Formula  Symmetry  System  Method  Remark  Result  expt.
CuAu-ordered InGaP$_2$  P-4m2, tetragonal  -  PBEsol+D3(BJ)  -  cell volume per atom 22.3 Å3/atom  -
Ti-Cd-Pb compound Ti$_2$CdPb  Pmmm, orthorhombic  +0.75% (001) biaxial strain  r²SCAN+rVV10  -  cell volume per atom 19.4 Å3/atom  -
Li-Pd-Ga compound LiPdGa$_2$  Fm-3m, cubic  +2.4% (001) biaxial strain  PET-MAD-S 1.6 (machine-learned potential)  -  lowest zone-centre optic mode frequency (negative when imaginary) 134.0 cm-1  -
MnGeO$_4$  Cmmm, orthorhombic  +2% (001) biaxial strain  GGA-PBE  -  longest Ge–X distance (X = first-shell neighbor) 1.998 Å; strain perpendicular to the (001) plane -1.102 %  -
β-MoGe2  I4/mmm  at 3 GPa  PW91  -  cell volume per atom 15.2 Å3/atom  MoGe2 (Pnma) at ambient pressure: volume = 15.65 Å³/atom (diffraction)
Ni-Al-Sn compound Ni$_6$AlSn$_6$  P6/mmm, hexagonal  -  GGA-PBE  -  magnetization M 0.00 μB/atom  -
WMoSe$_4$ (tungsten molybdenum selenide)  -  atomically thin sheet, +1.5% in-plane uniaxial strain perpendicular to the shortest lattice vector  GGA-PBEsol  -  cell length a 3.262 Å; b 5.752 Å; mean NN distance 2.521 Å; z$_{max}$ − z$_{min}$ of the atomic positions 3.325 Å; smallest first-neighbour distance of selenium 2.519 Å; longest Se–X distance (X = first-shell neighbor) 2.535 Å  -
4H-SiC  -  initially P63mc, polymorph 1  revTPSS  -  calculated electronic band gap 2.09 eV  band gap = 3.26 eV (4H, 300 K)
WMoS$_4$ (tungsten molybdenum sulfide)  Pmma, orthorhombic  at a pressure of 3 GPa  PBE+D3(BJ)  -  cell length a 11.74 Å; b 3.127 Å; unit cell dimension c 5.417 Å; mass density 6.813 g/cm^3; mean NN distance 2.393 Å; smallest first-neighbour distance of sulfur 2.391 Å  -
Na$_6$ZnSb$_2$ (sodium zinc antimonide)  C2/m, monoclinic  -  GGA-PBEsol  -  density of states N(E) averaged over approximately E$_F$ ± 0.2 eV 0.241 states/eV per atom  -
InGaAlP3  P3m1  -  GGA-PBEsol  -  C$_{13}$ 41.96 GPa; C$_{33}$ 153.8 GPa; C$_{44}$ 36.32 GPa; ν$_{VRH}$ 0.274; empirical Vickers hardness estimate 6.287 GPa; longitudinal acoustic velocity (polycrystalline average) 5.893 km/s  -
cassiterite (SnO$_2$)  -  +0.8% (001) biaxial strain  r²SCAN  -  orientationally averaged effective hole mass (harmonic average) 1.438 m_e; strain energy per atom 1.528 meV atom⁻¹; average in-plane stress (tensile positive) 2.508 GPa  -
3R-WS$_2$  -  -  GGA-PBE  -  calculated minimum vertical band gap 1.914 eV  smallest direct gap = 2.06 eV (3R, 77 K, A exciton transition energy, exciton binding not added)
Ta-Cu-Al compound TaCuAl$_2$  I4/mmm, tetragonal  -  PET-OMAD-S (machine-learned potential)  -  cell volume per atom 15.1 Å3/atom  -
SrGeCl4  P4/nmm  on the lattice of BaGeCl4  DFT-LDA  -  calculated minimum vertical band gap 2.938 eV  -
B$_3$AlAs$_2$Bi$_2$  Cm, monoclinic  -  GGA-PBE  -  density of states N(E) averaged over approximately E$_F$ ± 0.2 eV 0.188 states/eV per atom  -
ScGe$_2$SbTe$_5$  P3m1, trigonal  ε_[1-100] = -0.5%, uniaxial  GLLB-SC  -  calculated minimum vertical band gap 0.693 eV  -
RuNiSi$_4$ (ruthenium nickel silicide)  R-3m, rhombohedral  -  r²SCAN  -  density of states N(E) averaged over approximately E$_F$ ± 0.2 eV 0.323 states/eV per atom  -
full-Heusler Co$_2$MnGe  -  -  SevenNet-l3i5 (machine-learned potential)  -  cell volume per atom 11.8 Å3/atom  -
ZrSiO4  Pmmm  at 5 GPa  MACE-MPA-0 (machine-learned potential)  -  cell volume per atom 10.6 Å3/atom  ZrSiO4 (I41/amd) at ambient pressure: volume = 10.94 Å³/atom (diffraction)
W$_2$Mo$_2$S$_3$Se$_5$  P3m1, trigonal  -  HSE06@PBE  -  calculated electronic band gap 1.00 eV  -
La$_2$ScAlO$_6$ (lanthanum scandium aluminum oxide)  R-3, rhombohedral  +1.6% (0001) biaxial strain  GGA-PBEsol  doubtful  CBM effective mass 2.19 m_e  -
cubic perovskite PbSnO$_3$  -  -  HSE  -  calculated electronic band gap 3.16 eV  PbSnO3 (Fd-3m): band gap = 2.8 eV (powder, UV-vis diffuse reflectance)
Hf$_2$ZrS$_3$Se$_3$  P3m1, trigonal  +0.75% (0001) biaxial strain  r²SCAN+D3(BJ)  -  CBM effective mass 0.52 m_e  -
daubréelite (FeCr$_2$S$_4$)  -  at a pressure of 2.5 GPa  LAK  -  calculated electronic band gap 0.00 eV  -
BiCrO3  P4mm  at 6 GPa  GGA-PBE  -  maximum spin magnetic moment on a single atom 2.570 Bohr magnetons  BiCrO3 (monoclinic distorted perovskite, C2/c) at ambient pressure: ordered moment = 2.55 μB (powder, for Cr, neutron diffraction)
SiO$_2$  P6$_2$22, hexagonal  +1.5% (10-10) biaxial strain  Vashishta (force field)  -  cell volume per atom 13.6 Å3/atom  unstrained SiO2 (P6222): volume = 13.23 Å³/atom (diffraction)
Mg$_2$MnFe$_2$O$_5$ (magnesium manganese iron oxide)  P1, triclinic  -  PBE+U  -  cell volume per atom 10.3 Å3/atom  -
YSc$_2$GaN$_4$ (yttrium scandium gallium nitride)  C2/m, monoclinic  -  PET-MAD-S 1.6 (machine-learned potential)  -  cell volume per atom 11.8 Å3/atom  -
YI$_3$ (yttrium iodide)  -  atomically thin sheet, constrained to the SbI$_3$ lattice  GGA-PBE  -  CBM effective mass 1.24 m_e  -
ScNbS$_4$ (scandium niobium sulfide)  P2/m, monoclinic  +1.5% (100) biaxial strain  GGA-PBEsol  -  density of states N(E) averaged over approximately E$_F$ ± 0.2 eV 0.130 states/eV per atom  -
Ti$_2$IrNiSi$_2$ (titanium iridium nickel silicide)  P2$_1$/m, monoclinic  ε_[001] = -1.5%, uniaxial  r²SCAN  -  calculated electronic band gap 0.00 eV  -